DFT results

[DFT (r2SCAN)] nickel cobalt oxide (NiCoO2) in R-3m, (0001) plane strained biaxially by +2.25%: theoretical E_g = 0.00 eV
[r2SCAN0] AsB4N3 in P-43m: theoretical E_g = 2.44 eV
[hybrid DFT (HSE06)] ordered Mg0.5Zn0.5O in P-6m2, (10-10) plane strained biaxially by -0.75%: theoretical E_g = 2.94 eV [experiment: Mg0.5Zn0.5O (alloy): band gap = 4.5 eV (film, metastable solid solution)]
[GW (G₀W₀@PBEsol)] ordered GaP0.5As0.5 in Cm, -1.6% [001] uniaxial strain: theoretical E_g = 1.55 eV [experiment: unstrained GaP0.5As0.5 (alloy, F-43m): band gap = 2.0 eV (300 K)]
[DFT (PBEsol)] scandium tantalum oxide (ScTaO4) in Cmmm: theoretical E_g = 2.53 eV
[hybrid DFT (HSE06)] zinc tin bromide (ZnSnBr6), sheet, in-plane ε_xx = ε_yy = +4%: theoretical E_g = 3.12 eV
[HSE03] tin hafnium titanium oxide (Sn2HfTiO6) in I4mm, with the lattice vectors of Ge2HfTiO6: theoretical E_g = 2.10 eV
[PBE+D3(BJ)] SSe2Te2Zn5 in R3m, +2.4% [11-20] uniaxial strain: theoretical E_g = 0.28 eV